- Pd<sub>2</sub>Si (space group Immm), on the lattice of Cu2Si: HSE06 N(E) within ~0.2 eV of E<sub>F</sub> 0.324 states/eV per atom, mean Fermi speed 9.796 10⁵ m/s
- SrTe (space group P6<sub>3</sub>/mmc), +2.4% uniaxial strain along [11-20]: evGW0@r²SCAN computed minimum direct band gap 3.620 eV [experiment: unstrained SrTe (Fm-3m): smallest direct gap 3.6 eV (optical spectroscopy)]
- TiTaCu (space group P4/nmm): HISS+SOC N(E) within ~0.2 eV of E<sub>F</sub> 0.748 states/eV per atom
- KN3 (space group R-3m): PBEsol electron effective mass 1.09 m_e
- CoBr<sub>3</sub> (space group C2/m): rVV10 mean atomic volume 24.6 Å3/atom
- Pd<sub>2</sub>PtTe<sub>6</sub> (space group R-3): LDA mean atomic volume 23.7 Å3/atom
- Pb<sub>4</sub>SnSe<sub>2</sub>Te<sub>3</sub> (space group R3m), -4.5% biaxial strain in the (0001) plane: MACE-MPA-0 (machine-learned potential) E<sub>strain</sub> 23.04 meV atom⁻¹, direction-averaged in-plane stress σ<sub>ip</sub> (positive for tension) -2.504 GPa
- Mg<sub>3</sub>Zn<sub>2</sub>Te<sub>5</sub> (space group I-4m2), +1.5% uniaxial strain along [001]: PET-OMAD-S (machine-learned potential) E<sub>strain</sub> 0.608 meV atom⁻¹, σ (uniaxial, tension positive) 0.430 GPa
- La<sub>2</sub>AgMg (space group Amm2): PBEsol formation energy -0.10 eV per atom
- NiTi (space group P2<sub>1</sub>/m): HSE06 (remark: without LO-TO splitting) highest Γ-point phonon frequency 260 cm-1
- Ga<sub>5</sub>P<sub>2</sub>Sb<sub>3</sub> (space group I-4m2), on the lattice of Al5P2Sb3: r2SCAN (remark: without LO-TO splitting) highest Γ-point phonon frequency 333 cm-1
- ScIrGa<sub>5</sub> (space group P4/mmm): PBEsol N(E) within ~0.2 eV of E<sub>F</sub> 0.311 states/eV per atom, isotropic shear modulus μ (Hill approximation) 40.95 GPa, Young's modulus E in the Hill approximation 108.9 GPa, C<sub>11</sub> 182.8 GPa, C<sub>12</sub> 43.97 GPa, C<sub>13</sub> 84.43 GPa